DFT results

Compound & Space group & Case & Method & Remark & Result & experiment \\
\hline
Mo & Fm$\bar{3}$m & - & spline MEAM (force field) & - & cell volume per atom 15 Å^3/atom & Mo (Im-3m): volume = 15.57 Å³/atom (diffraction) \\
zinc blende ZnS & - & +1% (001) biaxial strain & r2SCAN meta-GGA & - & calculated direct band gap 2.780 eV & unstrained ZnS (β, zincblende, F-43m): band gap = 3.84 eV \\
spinel ZnCr$_2$O$_4$ & - & +1.2% (001) biaxial strain & DFT (PBEsol) & not the ground state & total magnetic moment per atom 0.9 μB/atom & - \\
Mg3 O2 S1 & P$\bar{3}$m1 & - & SevenNet-0 (machine-learned potential) & - & softest optical mode frequency at q = 0 (negative if unstable) 145.5 cm-1 & - \\
Ni2 O6 Ru1 Sc1 & R3 & in the unit cell of ScRuFe$_2$O$_6$ & DFT (PBEsol) & - & total magnetic moment per atom 0.3 μB/atom & - \\
Ge1 N2 Zn1 & R3m & under +2.25% shear between [11$\bar{2}$0] and [1$\bar{1}$00] & PBE0 & doubtful: the step to a band edge, which was taken from another method's bands, may not hold here & calculated energy gap 0.9 eV & unstrained Ge1 N2 Zn1 (Pna21): band gap = 3.2 eV \\
Au3 K1 S2 & C2/m & uniaxial [001] strain of +2.25%, laterally clamped & r2SCAN meta-GGA & - & calculated direct band gap 1.517 eV & - \\
Al3 In1 O6 & R3 & - & revTPSS & - & ΔE$_f$ -2.7 eV per atom & - \\
hexagonal delafossite YCuO$_2$ & - & under 3 GPa & DFT (PBE) & - & unit cell dimension a 3.515 angstrom; cell length c 11.40 angstrom; crystal density 5.022 g/cm3; mean NN distance 1.935 angstrom & YCuO2 (P63/mmc) at ambient pressure: a = 3.522, c = 11.42 Å (powder) \\
B3 N1 P2 & P3m1 & under uniaxial strain of +0.75% in the [11$\bar{2}$0] direction & HSE06@PBE & - & calculated energy gap 1.3 eV & - \\
Ge3C2Si & P63/mmc & - & PET-OMAD-S (machine-learned potential) & - & ΔE$_f$ 0.9 eV per atom & - \\
C2 Si1 Ti1 & P3m1 & - & PW91 & - & directionally averaged hole effective mass (harmonic mean) 0.977 m_e & - \\